Computed values

Crystal, Space group, Theory, Remark, Result, observed
CaZrZn, I4/mmm, r2SCAN, elastically unstable, density 4.36 g/cm³, -
Mg₁₇Al₁₁Si, Cm, r2SCAN, -, calculated energy gap 0.00 eV, -
V₃Cr₂Mn, P4/mmm, r2SCAN, -, single-crystal elastic constant C11 251 GPa; single-crystal elastic constant C12 34.3 GPa; single-crystal elastic constant C13 52.0 GPa; single-crystal elastic constant C33 261 GPa; single-crystal elastic constant C44 45.6 GPa; single-crystal elastic constant C66 53.1 GPa, -
NbVZn₄, F4̄3m, r2SCAN, -, interband imaginary permittivity ε″ at 0.5 eV 50; interband imaginary permittivity ε″ at 0.75 eV 49; interband imaginary permittivity ε″ at 1 eV 32; interband imaginary permittivity ε″ at 1.25 eV 25; interband imaginary permittivity ε″ at 1.5 eV 28; interband imaginary permittivity ε″ at 2 eV 27, -
4H-zinc selenide, P6₃mc, r2SCAN, -, formation energy -0.85 eV/atom, "ZnSe (F-43m): formation enthalpy = -160 kJ/mol (298 K, thermochemical tables)"
NiCoSe₆, P1̄, r2SCAN, -, atomic volume 19.8 Å³/atom, -
Y₃Pd₂Ge₃, Cmcm, r2SCAN, -, bare Drude plasma energy 2.66 eV; minimum unscreened ħω_p over polarizations 1.70 eV; lowest plasmon excitation energy 14.96 eV; fraction of incident sunlight absorbed by an opaque specimen 51 %; visible light transmittance of a 10 nm film 31 %; hyperbolic bandwidth 0.00 eV, -
Ag₃Cu₃P₂S₈, P1, r2SCAN, -, ⟨q_Bader⟩(Ag) 0.46 e; ⟨q_Bader⟩(Cu) 0.57 e; ⟨q_Bader⟩(P) 1.35 e; ⟨q_Bader⟩(S) -0.72 e, -
Pt₃In₂Ga₂, C2/m, r2SCAN, -, ⟨q_Bader⟩(Pt) -0.99 e; ⟨q_Bader⟩(In) 0.76 e; ⟨q_Bader⟩(Ga) 0.73 e, -
K₃Dy₂TmSe₆, C2/m, r2SCAN+rVV10 shifted to the HSE06 gap, 4f levels left out, optical absorption edge at 1 μm⁻¹ (direct transitions only) 3.58 eV; calculated absorption onset relative to the band gap 0.85 eV; optical absorption edge at 10 μm⁻¹ (direct transitions only) 3.67 eV; direct absorption coefficient at 589 nm 0.00 per μm; ideal solar cell efficiency for a 0.5 μm thick absorber with direct absorption only 0.7 %, -
AgPd₄O₈, C2/m, r2SCAN, -, magnetic moment per atom 0.00 μ_B/atom, -
La₆InSb₂Te₃, C2/m, r2SCAN+rVV10, -, formation energy -1.54 eV/atom, -
Y₃TiAl₈, R3m, r2SCAN, -, density of electronic states at εF 0.41 per eV per atom, -
Ac₂CuCoO₆, C2/m, r2SCAN+U, -, energy above hull (E_hull) 0.0 meV atom⁻¹; density 9.17 g/cm³; formation energy per atom including spin-orbit coupling -2.452 eV/atom, -
Sc₃Zr, Imm2, r2SCAN, -, Sc 3d PDOS at EF (states/eV/Sc atom) 0.86; Zr 4d PDOS at EF (states/eV/Zr atom) 1.16, -
Li₅Au₆Sn, Immm, r2SCAN, -, calculated energy gap 0.00 eV, -
MgNi3(P2O7)2, P21/c, r2SCAN+U, -, bulk elastic modulus 118 GPa, -
Sr₂CaS₃, P3̄m1, HSE06, -, calculated energy gap 3.39 eV, -
Ca₄IrAg, C2/c, r2SCAN, -, atomic volume 29.0 Å³/atom, -
HfAs₈O₁₈, C2/c, r2SCAN shifted to the HSE06 gap, -, optical absorption edge at 1 μm⁻¹ (direct transitions only) 5.38 eV; calculated absorption onset relative to the band gap 0.23 eV; optical absorption edge at 10 μm⁻¹ (direct transitions only) 5.69 eV; direct absorption coefficient at 589 nm 0.00 per μm; ideal solar cell efficiency for a 0.5 μm thick absorber with direct absorption only 0.0 %, -
MgH₂P₂O₇, C2/c, r2SCAN, -, electron effective mass along b 0.49 mₑ; me* (22° from a*) 0.50 mₑ; me* (11° from [101̄]) 0.52 mₑ, -
RaSr2Bi2, P-3m1, r2SCAN+rVV10, -, effective mass of electrons 0.14 mₑ, -
BaAgZn₂, Pmmn, r2SCAN, -, atomic volume 25.6 Å³/atom, -
Sr3Ni, Cmcm, r2SCAN+rVV10, -, mean Sr Bader volume 33.7 Å^3; mean Ni Bader volume 49.4 Å^3, -